Compound & Space group & System & Theory & Remark & Result & observed \\
\hline
Pt5Ni7 & C2/m & - & GGA-PBEsol & - & mean atomic volume 12.5 Å^3/atom & - \\
La3Bi2S & P-3m1 & Se at the S position, substituted fraction x = 1/4 & r²SCAN+SOC & doubtful: it includes the strain energy of another functional's geometry & energy of substitution 0.19 eV & - \\
In2AlAs2Sb & I-4m2 & (100) surface, 4.3 Å film & r²SCAN & - & electron affinity (EA) 3.60 eV & - \\
manganese monogermanide (MnGe) & P6/mmm & (10-10) face, film thickness 11.6 Å & GGA-PBEsol & - & γ_surf 1.58 J/m² & - \\
dipalladium silicide (Pd2Si) & P31m & - & HSE & - & electronic DOS in a window of about ±0.4 eV centered on the Fermi energy 0.175 states/eV per atom & - \\
VMnRuCo & F-43m & - & GGA-PBEsol & without LO-TO splitting & highest optical phonon frequency at Γ 252 cm^-1 & - \\
Al8N7P & Cm & neutral Al vacancy (site 2 of 8), 32-atom cell & DFT-LDA & doubtful & total magnetization of the cell 0.055 Bohr magnetons; maximum spin magnetic moment on a single atom 0.004 Bohr magnetons & - \\
cubic Laves phase TiCo2 & - & - & HSE03 & - & electronic DOS in a window of about ±0.4 eV centered on the Fermi energy 0.976 states/eV per atom & - \\
orthorhombic SrCuO2 & - & Gd at the Sr position, substituted fraction x = 1/8 & r²SCAN & doubtful: it includes the strain energy of another functional's geometry & energy of substitution -1.66 eV & - \\
BaLaAgS3 & C2/m & neutral Ag vacancy defect, 36-atom supercell, elemental reference states & vdW-DF2 & doubtful: it includes the strain energy of another functional's geometry & formation energy 1.03 eV & - \\
hexagonal GaTe & P63/mmc & Rh substituting for Te, 1 in 16 & OFR2 & - & calculated largest energy gap near the Fermi level 0.446 eV; calculated ε(lowest unoccupied) − ε(highest occupied) 0.000 eV & GaTe (P63/mmc): smallest direct gap 1.45 eV (film, optical transmission) \\
Sb2Se2Te & R-3m & - & HSE06+D3(BJ) & - & calculated largest energy gap near the Fermi level 0.693 eV; calculated ε(lowest unoccupied) − ε(highest occupied) 0.693 eV & - \\
InAuNiSn & P3m1 & neutral In on the Ni site (next to 2 Au, 3 In and 3 Sn), 36-atom supercell, elemental reference states & GGA-PBEsol & - & formation energy 1.31 eV & - \\
InAl2As3 & Cc & (0 1 0) face, film thickness 6.2 Å & SOGGA & doubtful: it includes the strain energy of another functional's geometry & γ_surf 0.75 J/m² & - \\
CdHg3ZnTe5 & Imm2 & (1 0 0) face, film thickness 4.5 Å & HSE & - & IP 5.50 eV & - \\
cadmium(II) oxide (CdO) & P6_3mc & neutral O vacancy defect (site 1 of 2), cell size N_atoms = 32 & HSE & - & calculated largest energy gap near the Fermi level 1.062 eV; calculated ε(lowest unoccupied) − ε(highest occupied) 1.062 eV & undoped CdO (Fm-3m): optical gap 2.5 eV \\
Ba2Cu3O5 & Immm & (010) surface, 3.9 Å film & HISS & doubtful: it includes the strain energy of another functional's geometry & γ_surf 0.50 J/m² & - \\
MoNi5 & Cmmm & Fe at the Ni position (site 3 of 3), substituted fraction x = 1/30 & PET-OMat-S (machine-learned potential) & - & energy of substitution 0.16 eV & - \\
TiBi2 & Fddd & (1 0 0) face, film thickness 4.3 Å & r²SCAN & - & γ_surf 0.72 J/m² & - \\
β-FeB4O7 & - & Al at the Fe position, substituted fraction x = 1/4 & r²SCAN+rVV10 & doubtful: the run may have ended in a false, metastable or unconverged electronic or spin state & energy of substitution -1.58 eV & - \\
Ga4AlP4Sb & Cm & (0 1 0) face, film thickness 3.9 Å & HSE & - & γ_surf 0.58 J/m² & - \\
Zn2TiSnO6 & R3 & - & WC & - & mean atomic volume 10.9 Å^3/atom & - \\
GaGeSb & R-3m & - & SevenNet-l3i5 (machine-learned potential) & - & elastic stiffness coefficient c44 17.33 GPa; νH 0.320; empirical Vickers hardness estimate 2.678 GPa; vL (polycrystal) 3.549 km/s; polycrystalline transverse sound velocity 1.828 km/s; elastic-constant Debye temperature TD 201.8 K & - \\
Cs2AuBr7 & I4/mmm & (1 0 0) face, film thickness 4.0 Å & HSE & - & γ_surf 0.07 J/m² & - \\